First-principles data

crystal	symmetry	system	method	result	experiment
wurtzite silver(I) bromide	-	-	r2SCANh	computed widest band gap in the vicinity of the Fermi level 2.284 eV; computed occupied-unoccupied gap 2.284 eV	AgBr (Fm-3m): band gap 2.5 eV (powder, UV-vis diffuse reflectance)
rhombohedral SnNiSb2	R3m	(11-20) surface, film thickness 8.3 Å	DFT (PBE)	WF 4.46 eV	-